At the DFT-LDA level, TiPtSi (F-43m) shows a volume of 16.3 Å³ per atom.

According to DFT (r2SCAN), In4GaP3Sb2 (R3m) has a volume of 28.3 Å³ per atom.

At the HISS level, BaSrCa2P2O (I4mm) (-0.5% uniaxial strain along [001]) shows a volume of 24.4 Å³ per atom.

At the PET-OMat-S (machine-learned potential) level, MgCdSn2Sb4 (I-4) shows a volume of 36.1 Å³ per atom.

According to BEEF-vdW, Sr2Ca2Mg2AsP3 (Cm) has a volume of 25.7 Å³ per atom.

According to r2SCAN+D4, Ca2Mg3Al (R-3m) has a volume of 26.0 Å³ per atom.

According to vdW-DF3-opt2, GaN (P42/mnm) has a volume of 12.1 Å³ per atom. When GaN (P63mc) is measured, the volume is 11.52 Å³/atom (diffraction).

According to SOGGA, CdAl2 (Fm-3m) has a volume of 20.5 Å³ per atom.

At the DFT (PBEsol) level, MgZn2-type Na2K shows a volume of 46.7 Å³ per atom. In experiments on it, the volume is 49.76 Å³/atom (diffraction).

At the r2SCAN+rVV10 level, RuRhCdSn (F-43m) shows a volume of 16.2 Å³ per atom.

At the DFT (r2SCAN) level, Fr2LuAgI2Br4 (I4/mmm) shows a volume of 38.3 Å³ per atom.

According to PBEsol+D3(BJ)-ATM, L10 VPt (ε_[001] = +2%, uniaxial) has a volume of 13.6 Å³ per atom. In experiments on unstrained VPt (P4/mmm), the volume is 14.08 Å³/atom (diffraction).

According to DFT (PBEsol), YPdZnGe2 (I-4m2) has a volume of 17.6 Å³ per atom.

According to DFT (PBEsol), Fr2PtH2 (I4/mmm) has a volume of 26.0 Å³ per atom.

At the DFT (r2SCAN) level, TiNi2Al (I4/mmm) shows a volume of 12.5 Å³ per atom.

According to optPBE-vdW, α-RbN3 (I4/mcm) has a volume of 19.0 Å³ per atom.

According to HSEsol+SOC, ZrNbAlC (P63mc) has a volume of 15.4 Å³ per atom.

At the DFT (r2SCAN) level, MgRhPtAl (F-43m) shows a volume of 14.2 Å³ per atom.

At the DFT (PBEsol) level, MgIn2Se4 (P-42m) shows a volume of 27.8 Å³ per atom.

At the DFT (r2SCAN) level, BaAg2Si2 (I4/mmm) (biaxially strained by -2% in the (110) plane) shows a volume of 21.3 Å³ per atom.

According to rVV10, TiSnPtS6 (P3m1) has a volume of 21.0 Å³ per atom.

At the r2SCAN+D3(BJ)-ATM level, ZrMo2O8 (Pmn21) (+2% uniaxial strain along [010]) shows a volume of 18.2 Å³ per atom. In experiments on unstrained ZrMo2O8 (Pmn21), the volume is 17.87 Å³/atom (diffraction).

According to hybrid DFT (HSE06), Lu10CuAu (I4/mmm) has a volume of 27.9 Å³ per atom.

According to BEEF-vdW, H2I3 (Fdd2) (remark: doubtful: it relaxed to a cell whose proportions differ from the given one's by over 8%) has a volume of 33.9 Å³ per atom.

According to SevenNet-0 (machine-learned potential), BaVNiP2 (I-4m2) has a volume of 19.3 Å³ per atom.

At the PET-OMAD-S (machine-learned potential) level, Ti2V3C4 (C2/m) (at 12 GPa) shows a volume of 9.6 Å³ per atom.

According to DFT (r2SCAN), MgZn3S2Te2 (R3m) has a volume of 24.9 Å³ per atom.

At the BEEF-vdW level, Sr3CaLi2 (P4/mmm) shows a volume of 41.9 Å³ per atom.

At the DFT (r2SCAN) level, Cu2ZnCdV2O8 (C2/m) shows a volume of 11.7 Å³ per atom.

According to DFT (PBEsol), TiAuIn2 (P4/mmm) has a volume of 18.7 Å³ per atom.

According to AM05, Ti4Cr (I4/m) has a volume of 15.4 Å³ per atom.

According to DFT (r2SCAN), Nb3Au (Pm-3n) has a volume of 17.7 Å³ per atom. In experiments on Nb3Au (Pm-3n), the volume is 17.56 Å³/atom (diffraction).